Compound, Space group, Case, experiment, Method, Remark, Total magnetic moment per atom [μB per atom]
fcc Co, -, -, "net moment 1.75 μB/atom (extrapolated to 0 K, by extrapolation from cubic alloys)", WC, -, 1.63
IrMnNiV, Pmmm, -, -, WC, doubtful, 0.33
FeNi4Rh, Amm2, -, -, mBEEF, -, 1.14
MgMn2GeO6, R3, -, -, r²SCAN, -, 0.20
Al5Co2Pt2Rh, P4/mmm, -, -, optB88-vdW, -, 0.07
Cl6CoRh, R-3, -, -, PBEsol, -, 0.48
AlCrNi6, P4/mmm, -, -, PBEsol, -, 0.14
TiAlO3, Pnma, "+4.5% biaxial strain in the (001) plane, other dimensions held", -, r²SCAN, -, 0.20
Fe3NbTa2, P4/mmm, -, -, LDA, -, 0.43
Sr2CuF6, Cmce, -, -, HSE06, -, 0.11
O2RbSm, R-3m, +1.5% uniaxial strain along [0001], -, HSE06, -, 1.25
Fe2MnSi3, Cmmm, -, -, HSE06, -, 1.13
CuF6Ge, P3, -, -, r²SCAN, -, 0.12
Pu, Fm-3m, -, -, LDA, not the ground state, 4.18
D019 Co3W, -, +1.6% biaxial strain in the (10-10) plane, -, r²SCAN, -, 0.48
MnAu9Cu2, P4/mmm, -, -, r²SCAN, -, 0.38
Mo2Pb2Se10V, P-3m1, -, -, OFR2, -, 0.08
Fe5Nb4Sc, P4/mmm, -1.2% uniaxial strain along [100], -, vdW-DF2, -, 0.28
MnNi3Pt, I4mm, on the lattice of MnNi3Co, -, r²SCAN, -, 1.23
Ni4Cu3, I4/mmm, -, -, r²SCAN, -, 0.34
CoFe5Ni4, Cmmm, -, -, mBEEF, -, 1.82
Cr2HfN5Ti2, R3m, R3m order with 20% unlike pairs, -, PBEsol, -, 0.48
NiO6SSr2, I4/m, -, -, HSE06, -, 0.20
MnO6PbW, P312, -, -, DSH, -, 0.33
CoFe10Mn, P-1, -, -, HISS, -, 2.86
CrIr3, Pm-3m, +1.5% shear strain between [110] and [001], -, HSE06, -, 0.38
Ag2Ca2MnNi7, Pm, -, -, r²SCAN, -, 0.60
FePbTeO6, P312, -, -, PBEsol, -, 0.22
Mn4N, Pm-3m, +3% biaxial strain in the (110) plane, "unstrained Mn4N (Pm-3m): saturation moment per atom 0.228 μB (powder, 77 K, Faraday balance)", MS1, -, 2.04
Co3FeNi6Pt4, Pm, -, -, r²SCAN, -, 1.04
CoCuPt4Ru2, P4/mmm, "-1.5% biaxial strain in the (001) plane, other dimensions held", -, PBEsol, -, 0.44
Fe4Ni2GaGe, P-4m2, -, -, r²SCAN-L, -, 1.27